Simulation summary

With rev-vdW-DF2, we obtain for a two-dimensional (2D) nanosheet of WMo3Se8 (remark: doubtful: it includes the strain energy of another functional's geometry) a heat of formation of -0.48 eV per atom.

Calculations on calcium zirconate (CaZrO3) (No. 99) with r2SCAN (remark: doubtful: it includes the strain energy of another functional's geometry) yield a heat of formation of -3.51 eV per atom. In experiments on CaZrO3 (Pnma), the formation enthalpy is -1776 kJ/mol, or -3.682 eV/atom (powder, 298.15 K, hydrofluoric acid solution calorimetry).

With LDA, we obtain for AlGa3N4 (No. 6) (Pm atomic arrangement with 38% mixed pairs) (remark: doubtful: it includes the strain energy of another functional's geometry) a heat of formation of -1.02 eV per atom.

Calculations on MoB2 (P63/mmc) with PBEsol yield a heat of formation of -0.49 eV per atom. In experiments on MoB2 (hexagonal, P6/mmm), the formation enthalpy is -0.332 eV/atom (298 K).

With RPBE, we obtain for γ-yttrium disilicate (remark: doubtful: it includes the strain energy of another functional's geometry) a heat of formation of -3.09 eV per atom.

With MACE-MPA-0 (machine-learned potential), we obtain for MgBi2HfO6 (R3) a heat of formation of -2.35 eV per atom.

With LDA, we obtain for ZrSiC2 (P3m1) (remark: doubtful: it includes the strain energy of another functional's geometry) a heat of formation of -0.03 eV per atom.

With PBE, we obtain for SnZrPb2O6 (No. 25) a heat of formation of -1.94 eV per atom.

Calculations on Co2ReMoP2 (No. 31) with PBE yield a heat of formation of -0.50 eV per atom.

Calculations on ScAl2BSb4 (P3m1) with PBE yield a heat of formation of 0.08 eV per atom.

With LDA, we obtain for GaAlBi2O6 (No. 146) (remark: doubtful: it includes the strain energy of another functional's geometry) a heat of formation of -1.97 eV per atom.

Calculations on Cu3Co3OsNb (No. 115) with SevenNet-l3i5 (machine-learned potential) yield a heat of formation of 0.21 eV per atom.

Calculations on VMo3S8 (No. 25) with PET-OMat-S (machine-learned potential) (remark: doubtful: it includes the strain energy of another functional's geometry) yield a heat of formation of -0.86 eV per atom.

With RPBE, we obtain for HfBe5 (No. 191) a heat of formation of -0.23 eV per atom.

With r2SCAN, we obtain for MoZrHf2N4 (No. 99) (remark: doubtful: it includes the strain energy of another functional's geometry) a heat of formation of -1.50 eV per atom.

With r2SCAN+rVV10, we obtain for HfNbN2 (Cm) (remark: doubtful: it includes the strain energy of another functional's geometry) a heat of formation of -1.63 eV per atom.

With PBEsol+D3(BJ), we obtain for SbGaSe2Te (No. 156) (remark: doubtful: it includes the strain energy of another functional's geometry) a heat of formation of -0.24 eV per atom.

Calculations on BiZnPbBr (No. 187) with rev-vdW-DF2 yield a heat of formation of -0.28 eV per atom.

Calculations on AlInScN3 (No. 156) with MS2 (remark: doubtful: it includes the strain energy of another functional's geometry) yield a heat of formation of -0.95 eV per atom.

With SCAN, we obtain for Mo2HfN3 (No. 12) (C2/m atomic arrangement with 33% mixed pairs) (remark: doubtful: it includes the strain energy of another functional's geometry) a heat of formation of -0.86 eV per atom.

Calculations on CuLiBr2 (No. 123) with PBE yield a heat of formation of -0.87 eV per atom.

Calculations on V2YCsO7 (No. 26) with PBE+U yield a heat of formation of -2.75 eV per atom.

With r2SCAN, we obtain for Sn3SrBa2O9 (No. 65) (remark: doubtful: it includes the strain energy of another functional's geometry) a heat of formation of -2.45 eV per atom.

Calculations on SiGe5P8 (No. 6) with revTPSS yield a heat of formation of 0.21 eV per atom.

With revTPSS, we obtain for MoHfC2 (No. 123) (remark: doubtful: it includes the strain energy of another functional's geometry) a heat of formation of -0.53 eV per atom.

With SevenNet-0 (machine-learned potential), we obtain for Ag4FCl3 (No. 123) a heat of formation of -0.61 eV per atom.

Calculations on CrW2O9 (No. 65) with PBE yield a heat of formation of -1.81 eV per atom.

Calculations on CaCdCo4O8 (F-43m) with PBEsol (remark: doubtful: it includes the strain energy of another functional's geometry) yield a heat of formation of -1.34 eV per atom.

With vdW-DF-cx, we obtain for NiZnC2O6 (No. 148) (remark: doubtful: it includes the strain energy of another functional's geometry) a heat of formation of -1.49 eV per atom.

With PBE, we obtain for HfGeSi2O8 (Imm2) a heat of formation of -2.43 eV per atom.

Calculations on V2TaNbS8 (C2/m) with LDA yield a heat of formation of -1.03 eV per atom.

Calculations on lithium bismuthide (Li3Bi) (No. 194) with r2SCAN yield a heat of formation of -0.54 eV per atom. As measured, Li3Bi (Fm-3m) has a formation enthalpy of -55.5 kcal/mol (298 K).